Calculated properties

PBEsol gives cubic RuScBa2O6 (Fm-3m, no. 225) (remark: not the ground state; doubtful: differences from other cells or methods may come from unequal k-meshes, smearings or other settings) a largest local magnetic moment (spin contribution) of 1.338 Bohr magnetons. In the lab, it shows an ordered moment of 2.04 μB (for Ru, 3 K, neutron powder diffraction).

HSE06 gives rhombohedral Fe3YB4O12 (R32, no. 155) (P = 16 GPa) a largest local magnetic moment (spin contribution) of 4.272 Bohr magnetons.

TASK predicts that Ca3NiMnO6 (R-3c) (-3.6% biaxial strain in the (11-20) plane, other dimensions held) (remark: not the ground state) has a largest local magnetic moment (spin contribution) of 2.903 Bohr magnetons. In experiments on unstrained Ca3NiMnO6 (R-3c), the ordered moment is 2.2 μB (for Mn, neutron powder diffraction).

HSE06 predicts that monoclinic NiAgI4 (C2, no. 5) (sheared by +1.5% between the [010] and [100] axes) has a largest local magnetic moment (spin contribution) of 1.522 Bohr magnetons.

HSE06 predicts that cubic MnNaKH6 (F-43m, no. 216) has a largest local magnetic moment (spin contribution) of 3.225 Bohr magnetons.

HISS gives orthorhombic FeSeO4 (iron(II) selenate) (Cmcm, no. 63) (remark: not the ground state; doubtful: it relaxed to a cell whose proportions differ from the given one's by over 8%) a largest local magnetic moment (spin contribution) of 4.218 Bohr magnetons.

M06-SX predicts that wolframite-type NiMoO4 (P2/c) has a largest local magnetic moment (spin contribution) of 1.767 Bohr magnetons. As measured, NiMoO4 (C2/m) has an ordered moment of 1.62 μB (for Ni, 1.5 K, neutron powder diffraction).

HISS gives orthorhombic MnCl2 (manganese(II) chloride) (Cmc2_1, no. 36) a largest local magnetic moment (spin contribution) of 4.654 Bohr magnetons.

LDA gives tetragonal AlCrF6 (P4/mmm, no. 123) (P4/mmm-type order, 33% pairs of dissimilar atoms) a largest local magnetic moment (spin contribution) of 2.654 Bohr magnetons.

HSE06 gives tetragonal Cu2ZnMnTe4 (P-42m, no. 111) (remark: not the ground state) a largest local magnetic moment (spin contribution) of 4.268 Bohr magnetons.

PBEsol predicts that orthorhombic Ni2Co6Fe (Immm, no. 71) has a largest local magnetic moment (spin contribution) of 2.422 Bohr magnetons.

B3PW91 gives CuV2O6 (Amm2) a largest local magnetic moment (spin contribution) of 0.732 Bohr magnetons. In experiments on CuV2O6 (triclinic, P-1), the ordered moment is 0.7 μB (for Cu, 0 K, powder neutron diffraction with NMR extrapolation).

HSE06 gives trigonal V2TiHf2Se10 (P-3m1, no. 164) a largest local magnetic moment (spin contribution) of 1.407 Bohr magnetons.

PBEsol+U predicts that monoclinic NiCu2O2 (C2/c, no. 15) (collinear uudd ordering) has a largest local magnetic moment (spin contribution) of 1.611 Bohr magnetons and a total energy relative to the ferromagnetically initialised calculation of 2.427 meV per Ni atom.

PBEsol+SOC predicts that trigonal Mn2PbF6 (P-31m, no. 162) has a largest local magnetic moment (spin contribution) of 4.543 Bohr magnetons and a largest orbital moment magnitude on any atom of 0.007 Bohr magnetons.

r²SCAN predicts that LiCr2IO6 (R3) has a largest local magnetic moment (spin contribution) of 2.767 Bohr magnetons.

PBEsol+SOC predicts that monoclinic GaFeI6 (Cm, no. 8) (P = 2 GPa) has a largest local magnetic moment (spin contribution) of 3.440 Bohr magnetons and a largest orbital moment magnitude on any atom of 0.147 Bohr magnetons.

WC gives tetragonal MnBeTe2 (I-42d, no. 122) (in the unit cell of BeZnTe2) a largest local magnetic moment (spin contribution) of 4.127 Bohr magnetons.

M08-HX gives rhombohedral MnNa2TeO6 (R3, no. 146) (ferromagnetic (10-11) planes stacked antiferromagnetically) a largest local magnetic moment (spin contribution) of 3.001 Bohr magnetons.

vdW-DF-cx predicts that monoclinic VHfO4 (C2/m, no. 12) has a largest local magnetic moment (spin contribution) of 0.949 Bohr magnetons.

Hartree-Fock predicts that rhombohedral MnGe3S2Te2 (R-3m, no. 166) has a largest local magnetic moment (spin contribution) of 4.739 Bohr magnetons.

HSE06 gives tetragonal Sn2Pd2Nd (I4/mmm, no. 139) (-1% strain applied along the [100] axis) a largest local magnetic moment (spin contribution) of 3.092 Bohr magnetons.

PBEsol gives rhombohedral BiOsBa2O6 (R-3, no. 148) a largest local magnetic moment (spin contribution) of 1.979 Bohr magnetons.

LMBJ predicts that triclinic CuAs2O6 (P-1, no. 2) (-1.6% strain applied along the [010] axis) has a largest local magnetic moment (spin contribution) of 0.811 Bohr magnetons.

HSE06 predicts that CaFeOTe (P21/m) has a largest local magnetic moment (spin contribution) of 3.533 Bohr magnetons.

r²SCAN gives Y2CoWO6 (R-3) (spins ferromagnetic) a largest local magnetic moment (spin contribution) of 2.014 Bohr magnetons.

r²SCAN+D3(BJ) gives monoclinic OsKOCl4 (C2/m, no. 12) (-1.6% strain applied along the [010] axis) (remark: doubtful: the k-mesh, or the interpolation on it, may be too coarse) a largest local magnetic moment (spin contribution) of 0.660 Bohr magnetons.

r²SCAN gives Pt2Ni (Immm) (spins alternating (110) planes) a largest local magnetic moment (spin contribution) of 0.911 Bohr magnetons and an energy with respect to the ferromagnetically initialized state of 72.58 meV per Ni atom.

BLYP+U gives a 2D sheet of PuBr3 (plutonium tribromide) a largest local magnetic moment (spin contribution) of 5.097 Bohr magnetons.